According to GFN1-xTB (tight binding), SiSn [Cm, #8] ((001)-plane biaxial strain: -1%) has an average volume per atom of 26.7 Å^3/atom.

At the GW (G0W0 from PBE) level, KLaO6Ti2 [P4/mmm, #123] shows a theoretical Eg of 3.32 eV.

Experimentally, CdS (F-43m) has a volume of 24.81 Å³/atom (diffraction). According to DFT-r2SCAN, CdS [P3m1] has an average volume per atom of 25.4 Å^3/atom.

At the rev-vdW-DF2 level, AsB2N [P-6m2, #187] (cell parameters taken from B2NP) shows an average DOS within approximately ±0.2 eV of the Fermi level of 0.010 states/eV per atom.

According to HSE06@PBE, NaLiAsPN4 [I-4] has a theoretical Eg of 5.47 eV.

According to Tersoff (force field), GeSi3 [R3m, #160] (+2.4% equibiaxial strain in (0001), other strain components zero) has a total energy per atom referenced to zero strain of 16.21 meV atom⁻¹ and a half-trace of the in-plane stress tensor (compression negative) of 4.983 GPa.

According to rev-vdW-DF2, O4Sn3Zn [R3m, #160] has an electron band mass of 0.63 mₑ.

According to DFT-PBEsol, AlGa3N4 [Pm, #6] (+3% [010]/[001] shear strain) has a harmonic average of the effective mass of holes over crystal directions of 0.549 mₑ, a total energy per atom referenced to zero strain of 3.485 meV atom⁻¹ and a shearing stress of 3.340 GPa.

According to AM05, O8Si3Zr [Fmm2, #42] has an average volume per atom of 20.8 Å^3/atom.

According to DFT-r2SCAN, tetragonal C2La (+1.6% [001] uniaxial strain) has an average DOS within approximately ±0.2 eV of the Fermi level of 0.338 states/eV per atom, an average band velocity magnitude at EF of 7.375 10⁵ m/s, a total energy per atom referenced to zero strain of 4.401 meV atom⁻¹ and a uniaxial stress σ (positive in tension) of 4.971 GPa.

According to DFT-PBEsol, Al4CdO7 [C2/c, #15] (+1.2% [100] uniaxial strain) has a total energy per atom referenced to zero strain of 0.564 meV atom⁻¹ and a uniaxial stress σ (positive in tension) of 1.361 GPa.

At the vdW-DF-C09 level, CdCuO2 [P4/mmm, #123] shows an average volume per atom of 11.4 Å^3/atom.